DFT results

| formula | symmetry | system | theory | calculated band gap [eV] | observed |
|---|---|---|---|---|---|
| ZrAl2 | P6/mmm | - | HISS+SOC | 0.00 | ZrAl2 (P63/mmc): band gap = 0 eV (a metal, no gap) |
| B2Co3Sc | P6/mmm | +1% uniaxial strain along [11-20] | PBEsol | 0.00 | - |
| SrCu2Te2 | I4/mmm | +2.4% uniaxial strain along [100], other dimensions held | r2SCAN+D3(BJ) | 0.71 | - |
| Ag2O6PV | C2/m | +1% biaxial strain in the (010) plane | LDA | 1.85 | - |
| BrCl2HRb4 | P2/m | -0.5% uniaxial strain along [100] | PBEsol | 3.46 | - |
| LaLuMgO6Si | R3 | - | DD-r2SCANH | 7.94 | - |
| Cr3Ir2PtZr6 | Cmmm | - | AM05 | 0.00 | - |
| GaIn2P3 | P3m1 | - | vdW-DF2 | 0.00 | - |
| GeSi7 | P-4m2 | -1.5% uniaxial strain along [001] | HSE06 | 0.90 | - |
| HfSnS4 | P3m1 | -1.5% biaxial strain in the (0001) plane | PBE0-1/3 | 3.03 | - |
| BaNa4P2 | R-3m | - | WC | 0.88 | - |
| PdSb2Zn | P-3m1 | - | HSE06 | 0.00 | - |
| Heusler AlNi2Ta | - | -0.5% biaxial strain in the (001) plane | r2SCAN | 0.00 | unstrained AlNi2Ta (Heusler, Fm-3m): band gap = 0 eV (a metal, no gap) |
| Lu2Rh2Sb | Immm | - | r2SCAN+SOC | 0.00 | - |
| InS | R-3m | - | PBE0 | 2.22 | InS (orthorhombic, Pnnm): band gap = 2.11 eV (single crystal, 10 K, optical absorption) |
| CoSn2 | I4/mcm | -1.2% uniaxial strain along [100] | HSE06 | 0.00 | - |
| body-centered cubic Li | - | - | HSE06 | 0.00 | band gap = 0 eV (bcc, a metal, no gap) |
| Hg6S3SeTe2 | P3m1 | - | PBEsol | 0.00 | - |
| RuW3 | Pm-3m | - | HSE06 | 0.00 | - |
| HfS2Se4Zr2 | P3m1 | at 3 GPa | HSE06+D3(BJ) | 0.50 | - |
| H3Na2Rb | Immm | - | r2SCAN | 3.54 | - |
| HgTe5Zn4 | R3m | +3% uniaxial strain along [1-100] | HSE06 | 1.16 | - |
| θ-Al2O3 | C2/m | - | HSE06 | 6.57 | band gap = 7.4 eV (θ) |
| Cl6CsSnTl | P312 | - | HSE12 | 2.63 | - |